DFT results

Ni6InAs [P4/mmm]; MACE-MPA-0 (machine-learned potential); formation energy -0.13 eV/atom
ordered MnSe0.75Te0.25, 2D sheet; WC (remark: doubtful); work function 4.07 eV
Nb2WMo2 [C2/m]; PBEsol; shortest distance from Mo to its first shell of neighbours 2.687 Å; longest distance from Mo to its first shell of neighbours 3.243 Å
VSSe, 2D sheet, -1% in-plane biaxial strain; HSE06 (remark: doubtful); electron affinity 5.51 eV
ordered NbAs0.25P0.75 [Cm]; PBEsol; volume 15.9 Å³/atom
Hf3Si3N8 [Pm], on the lattice of Ge3Si3N8; PBEsol; mean distance to the nearest neighbour 1.818 Å; mean distance from the Hf site to its 4 nearest neighbours 1.978 Å
tetragonal PbTiO3 [P4mm], +1% biaxial strain in the (001) plane; PBEsol (remark: doubtful); lattice constant c 4.092 Å; strain normal to the (001) plane -2.346 % [measured: unstrained PbTiO3 (tetragonal, P4mm): a = 3.904, c = 4.151 Å]
Ge, 2D sheet; PBE; density of states within about 0.2 eV of the Fermi level 0.185 states/eV per atom
bcc In, [111] axis strained uniaxially by +2%; PBE; density of states within about 0.2 eV of the Fermi level 0.469 states/eV per atom; mean Fermi velocity 14.53 10⁵ m/s; energy relative to the unstrained cell 0.458 meV/atom; uniaxial stress, positive in tension 0.057 GPa
InGa6AlN8 [Pm], +1% biaxial strain in the (010) plane, other dimensions held; PBEsol; energy relative to the unstrained cell 3.163 meV/atom; mean in-plane stress, positive in tension 4.202 GPa
Sc3V3Tl2C2 [P-4m2], -0.5% biaxial strain in the (110) plane; PBE; strain normal to the (110) plane 0.331 %
Co2NiCu [I4/mmm]; PET-OMat-S (machine-learned potential); lowest optical phonon at the zone centre (negative if imaginary) 180.3 cm⁻¹
Al3BN4 [P-43m]; r2SCAN+D4; bulk modulus 235 GPa
Au3Cd [Fm-3m]; TPSS; density of states within about 0.2 eV of the Fermi level 0.278 states/eV per atom; mean Fermi velocity 13.97 10⁵ m/s
γ-LiAlO2, (001) in-plane biaxial strain of +1.6%, no out-of-plane cell relaxation; PET-MAD-S 1.6+D3(BJ) (machine-learned potential); energy relative to the unstrained cell 3.511 meV/atom; mean in-plane stress, positive in tension 3.347 GPa
NaH [Fm-3m], (001) in-plane biaxial strain of +1%, no out-of-plane cell relaxation; PBEsol (remark: without LO-TO splitting); highest zone-center phonon 525 cm-1 [measured: unstrained NaH (Fm-3m): highest zone-centre phonon 500.3 cm⁻¹ (powder, zone-centre TO phonon)]
Zr2S3Se [P3m1]; PBE+D3(BJ); hole mass (harmonic mean over directions) 0.303 m_e
ordered Cd0.5Hg0.5S [Pmm2], ε_biax = -3% in the (100) plane; PBE; longest distance from Cd to its first shell of neighbours 2.557 Å; strain normal to the (100) plane 3.007 %
Cs2KInI6 [Fm-3m], (001) in-plane biaxial strain of +2.4%, no out-of-plane cell relaxation; PBEsol (remark: doubtful); hole mass (harmonic mean over directions) 1.196 m_e
Sc3YB2N6 [Cm]; PBEsol; volume 14.5 Å³/atom
Pd3Ag2Cu7 [P-4m2]; PET-OMat-S (machine-learned potential) (remark: without LO-TO splitting); highest zone-center phonon 223 cm-1
BVO4 [I-4], [110] axis strained uniaxially by -0.8%; PBEsol; hole mass (harmonic mean over directions) 2.190 m_e; energy relative to the unstrained cell 0.384 meV/atom; uniaxial stress, positive in tension -0.379 GPa
HfTiSn2O8 [I-42m]; PBEsol; volume 10.9 Å³/atom
ordered Ge0.5Sn0.5O2 [Cmmm]; LDA (remark: without LO-TO splitting); highest zone-center phonon 792 cm-1